Compound  Space group  System  observed  Method  Calculated energy gap [eV]
ZrSnS₄  -  isolated sheet, +1% biaxial strain in its plane  -  HSE06@PBE  1.17
TiNbCN  P4/mmm  -  -  PBE+rVV10L  0.00
zinc diselenide  Pa-3  on the lattice of CdSe2  -  PBEsol  0.45
MoSSe  P-6m2  -  MoSSe (P3m1): optical gap 1.78 eV (film, 1 layer, 0 K, photoluminescence of the neutral exciton)  GW (G0W0@PBE)  1.05